First-principles data

optPBE-vdW run on In2GaLaO6 in R-3 finished: GH = 52.77 GPa, Young's modulus (Voigt–Reuss–Hill average) = 137.8 GPa, elastic constant C11 = 225.7 GPa, elastic constant C12 = 94.80 GPa, elastic constant C13 = 64.15 GPa
HSE06 run on ZnZrNi2 in P4/mmm finished: bulk modulus = 137 GPa
LDA run on SnLiSb in P3m1 finished: density of states within about 0.2 eV of the Fermi energy = 0.181 states/eV per atom, ⟨vF⟩ = 6.560 10⁵ m/s
optB88-vdW run on Zr2WHfC4 in Pmmm, using the HfWTi2C4 cell parameters finished: density of states within about 0.2 eV of the Fermi energy = 0.301 states/eV per atom
PET-OMat-S (machine-learned potential) run on Si13C in I-4m2 finished: lowest q = 0 optical phonon frequency ν_opt (minus sign if imaginary) = 90.15 cm^-1
PET-OMAD-S (machine-learned potential) run on BiSrAsO6 in P312, +1.2% (0001) biaxial strain finished: E_strained − E_unstrained = 3.185 meV/atom, mean in-plane stress σ∥ (positive = tensile) = 2.949 GPa
r2SCAN run on Pb4Fe2RuIrSr2 in C222 (remark: doubtful) finished: lowest q = 0 optical phonon frequency ν_opt (minus sign if imaginary) = -71.74 cm^-1
PBEsol+D3(BJ) run on ZnBeSe2 in Pmc2_1 (remark: doubtful: it includes the strain energy of another functional's geometry) finished: formation energy from the elements = -0.65 eV atom⁻¹
PBEsol run on Rb2Li2CaZnSe4 in C222, +1.12% shear strain between [010] and [001] finished: E_strained − E_unstrained = 0.063 meV/atom, shearing stress = 0.068 GPa
LDA run on LiScPd2 in P4/mmm (remark: doubtful: the cell and its end members may not have kept one structure) finished: alloy formation enthalpy from the Pm-3m parent compounds ScPd and LiPd = -94.75 meV/atom
PBEsol run on beta-HfBaP2O8 finished: GH = 43.79 GPa, Young's modulus (Voigt–Reuss–Hill average) = 109.4 GPa, elastic constant C11 = 173.6 GPa, elastic constant C12 = 78.92 GPa, elastic constant C13 = 31.66 GPa
PET-OMat-S (machine-learned potential) run on Zn4CdS4Se in Imm2 (remark: without LO-TO splitting) finished: highest optical phonon frequency at Γ = 311 cm^-1
PBEsol+DMFT run on W2V2CN3 in Pm finished: maximum long-time d-shell magnetic moment in the paramagnetic phase = 0.332 μB, maximum equal-time d-shell moment = 1.769 μB, effective mass enhancement = 1.276
r2SCAN run on AgTi4C2Sb in P-6m2 finished: formation energy from the elements = -0.67 eV atom⁻¹
HSE06 run on ordered Mg0.5Zn0.5Ti in P4mm finished: cell volume per atom = 17.4 Å^3/atom
SevenNet-0 (machine-learned potential) run on Cu2Sc2Ba3O5S2 in I4/mmm finished: cell volume per atom = 17.1 Å^3/atom
HSE06 run on B2PSb in R3m, P = 4 GPa finished: calculated energy band gap = 0.90 eV
HSE06 run on L10 MnIr, uniaxial strain ε = +2.25% along [001] finished: cell volume per atom = 14.6 Å^3/atom; vs experiment: unstrained MnIr (P4/mmm): volume 13.53 Å³/atom (diffraction)
rVV10 run on WVSe3Te in P3m1 finished: bulk modulus = 45 GPa
SCAN+rVV10 run on Bi2BaO4 in Cmcm finished: electron effective mass m* = 0.61 m_0
DD-RSH-CAM run on LiSb3O4F2 in Amm2 finished: calculated energy band gap = 4.54 eV
PBEsol run on Bi4O4TeS in Cmmm finished: formation energy from the elements = -0.97 eV atom⁻¹
rVV10 run on ordered SnS1.25Se0.75 in Pm (remark: doubtful) finished: harmonic mean of the directional hole effective masses = 0.609 m_0
PBEsol+D3(BJ) run on Cd4SnSeTe4 in R3m (remark: doubtful: it includes the strain energy of another functional's geometry) finished: formation energy from the elements = -0.20 eV atom⁻¹
PBEsol run on Y6WO12 in R-3, +2.4% uniaxial strain along [0001] (remark: without LO-TO splitting) finished: highest optical phonon frequency at Γ = 767 cm^-1
HSE12+SOC run on MgCu2SiSeSTe2 in Cm finished: calculated energy band gap = 1.81 eV
MACE-MPA-0 (machine-learned potential) run on 8H-ZnS, -2.4% (10-10) biaxial strain finished: E_strained − E_unstrained = 9.122 meV/atom, mean in-plane stress σ∥ (positive = tensile) = -3.055 GPa
PET-OMat-S (machine-learned potential) run on PdAg3 in I4/mmm, using the Ag3Cu cell parameters (remark: without LO-TO splitting) finished: highest optical phonon frequency at Γ = 190 cm^-1
r2SCAN+rVV10 run on AuNi5 in P4/mmm finished: formation energy from the elements = 0.11 eV atom⁻¹
r2SCAN run on AgPd5Te in P4/mmm (remark: doubtful: two programs disagree under PBEsol) finished: density of states within about 0.2 eV of the Fermi energy = 0.435 states/eV per atom
MEAM (force field) run on Pt3Co in C2/m, +1.2% (001) biaxial strain finished: cell volume per atom = 14.5 Å^3/atom; vs experiment: unstrained Pt3Co (Pm-3m): volume 14.06 Å³/atom (diffraction)
GFN1-xTB (tight binding) run on TiSi3C4 in Pmm2, +0.5% (001) biaxial strain finished: E_strained − E_unstrained = 0.507 meV/atom, mean in-plane stress σ∥ (positive = tensile) = 1.423 GPa